Simulation summary

Task: estimate the DFT-PBEsol result for Al4SbAs3 (P-43m) (+0.75% biaxial strain in the (001) plane).
Answer: wavenumber of the lowest-lying optical phonon at the Brillouin zone centre (negative if imaginary) 78.68 cm-1

Task: estimate the PBE0@PBE result for SiCO$_4$ (P2$_1$, no. 4) (+1.6% equibiaxial strain in (010)).
Answer: computed E$_g$ 9.26 eV

Task: estimate the DFT-r2SCAN result for MoN (P6$_3$/mmc, no. 194).
Answer: N(E) within ~0.2 eV of E$_F$ 0.364 states/eV per atom

Q: What does r²SCAN+D3(BJ) give for Bi$_3$SbTe$_6$ (R3m, no. 160) (-1% equibiaxial strain in (0001))?
A: The a is 4.322 Å, the lattice parameter c is 63.20 Å, the D$_{calc}$ is 7.380 g/cm^3, the nearest-neighbor distance averaged over all atoms is 3.070 Å, the min. Te–1NN distance is 3.003 Å and the maximum first-shell bond length around tellurium is 3.243 Å.

Q: What does DFT (LDA) give for MnBr$_2$ (C2/m, no. 12) (P = 1.5 GPa)?
A: The net magnetic moment μ is 0.00 μB per atom.

Task: estimate the PET-OMAD-S+D3(BJ) (machine-learned potential) result for AlB$_5$N$_5$P (P3m1, no. 156) (P = 4 GPa).
Answer: volume 8.5 Å³ per atom

Q: What does MACE-MPA-0 (machine-learned potential) give for BN (P$\bar{6}$m2, no. 187)?
A: The volume is 5.8 Å³ per atom.
Experiment gives BN (F-43m) a volume of 5.91 Å³/atom (diffraction).

Q: What does DFT-PBE give for Rb$_2$S$_3$ (Cmc2$_1$, no. 36) (-1% equibiaxial strain in (100))?
A: The computed lowest direct bandgap is 1.357 eV.

Task: estimate the GFN1-xTB (tight binding) result for GaAl$_6$P$_7$ (R3m, no. 160).
Answer: compression modulus 68 GPa

Task: estimate the PET-OMAD-S (machine-learned potential) result for Hf$_2$TiN$_3$ (C2/m, no. 12) (+1.2% uniaxial strain parallel to [001]).
Answer: volume 10.8 Å³ per atom

Q: What does PET-MAD-S 1.6 (machine-learned potential) give for Cu (Fm-3m) (at 7.5 GPa)?
A: The volume is 10.9 Å³ per atom.
Experimentally, Cu (Fm-3m) at ambient pressure has a volume of 11.81 Å³/atom (diffraction).

Task: estimate the PET-MAD-S 1.6+D3(BJ) (machine-learned potential) result for Hg3S2Se (P3m1).
Answer: compression modulus 53 GPa

Q: What does PBE+D3(BJ) give for TaMoS$_4$ (R3m, no. 160)?
A: The volume is 17.8 Å³ per atom.

Task: estimate the DFT-PBEsol result for BeReN$_2$ (P6$_3$/mmc, no. 194).
Answer: volume 8.2 Å³ per atom

Task: estimate the PET-OMAD-S (machine-learned potential) result for Ru$_2$CuAl$_6$ (C2/m, no. 12) (remark: without LO-TO splitting).
Answer: ω$_{max}$(Γ) 426 cm-1

Q: What does mBJ give for Ag$_3$AsS$_3$ (C2/c, no. 15) (-2% uniaxial strain parallel to [001])?
A: The average electron effective mass is 1.27 m_0.

Q: What does PBE+SOC give for CuAl$_3$ (I4/mmm, no. 139)?
A: The N(E) within ~0.2 eV of E$_F$ is 0.339 states/eV per atom and the mean Fermi velocity ⟨v$_F$⟩ is 12.73 10⁵ m/s.

Task: estimate the PBE+D3(BJ) result for ZrPtS$_2$Se$_2$ (Pm, no. 6).
Answer: average electron effective mass 0.51 m_0

Task: estimate the DFT-PBEsol result for Mg2ScTa (Pmm2).
Answer: formation energy 0.26 eV per atom

Q: What does DFT-PBEsol give for C (Fd$\bar{3}$m, no. 227) (+3% equibiaxial strain in (001))?
A: The wavenumber of the lowest-lying optical phonon at the Brillouin zone centre (negative if imaginary) is 1228 cm-1, the ⟨ε$_∞$⟩ is 5.966, the directionally averaged long-wavelength refractive index is 2.443 and the optical anisotropy Δn (n$_e$ − n$_o$) is -0.086.
Measurements on unstrained C (diamond, Fd-3m) find an electronic permittivity of 5.5 and a refractive index of 2.42 (average index). Measurements on unstrained C (graphite, P63/mmc) find a size of the birefringence of 0.5 (single crystal).

Q: What does DFT-PBE give for Sr$_2$AgAuAs$_2$ (P$\bar{6}$m2, no. 187)?
A: The formation energy is -0.86 eV per atom.

Q: What does DFT-PBEsol give for SiGe (P6$_3$mc, no. 186) (-3% equibiaxial strain in (11$\bar{2}$0))?
A: The a is 3.851 Å, the lattice parameter c is 12.49 Å, the D$_{calc}$ is 4.070 g/cm^3, the nearest-neighbor distance averaged over all atoms is 2.351 Å, the min. Si–1NN distance is 2.337 Å and the maximum first-shell bond length around silicon is 2.376 Å.

Q: What does DFT-PBEsol give for Hf5Te4 (I4/m)?
A: The N(E) within ~0.2 eV of E$_F$ is 0.517 states/eV per atom.

Q: What does DFT-PBE give for MnB$_4$ (Immm, no. 71) (antiferromagnetic order between adjacent (001) planes)?
A: The max. atomic spin moment m$_s$ is 0.611 μB.

Task: estimate the DFT-PBE result for In$_5$Al$_2$PAs$_6$ (Imm2, no. 44) (-1.5% equibiaxial strain in (001)).
Answer: average electron effective mass 0.03 m_0

Q: What does PET-OMat-S (machine-learned potential) give for CsSrF$_3$ (Pm$\bar{3}$m, no. 221) (remark: without LO-TO splitting)?
A: The ω$_{max}$(Γ) is 323 cm-1.

Q: What does SevenNet-l3i5+D3(BJ) (machine-learned potential) give for HfZrS$_4$ (Pmmn, no. 59)?
A: The formation energy is -1.48 eV per atom.

Q: What does HSEsol give for ZrSi$_2$O$_6$ (C222, no. 21)?
A: The computed lowest direct bandgap is 6.860 eV.

Task: estimate the LAK result for PbTaCSn (R3m, no. 160).
Answer: N(E) within ~0.2 eV of E$_F$ 0.515 states/eV per atom

Task: estimate the PET-OMAD-S+D3(BJ) (machine-learned potential) result for CdZnSSe (P3m1, no. 156).
Answer: volume 22.7 Å³ per atom

Q: What does GW (G₀W₀@PBE) give for Al$_3$PAs$_2$ (I$\bar{4}$m2, no. 119)?
A: The computed lowest direct bandgap is 2.491 eV.

Task: estimate the DFT-r2SCAN result for willemite-II Si$_3$N$_4$ (remark: doubtful: it includes the strain energy of another functional's geometry).
Answer: ΔE (vs. P63/m phase) 99.44 meV per atom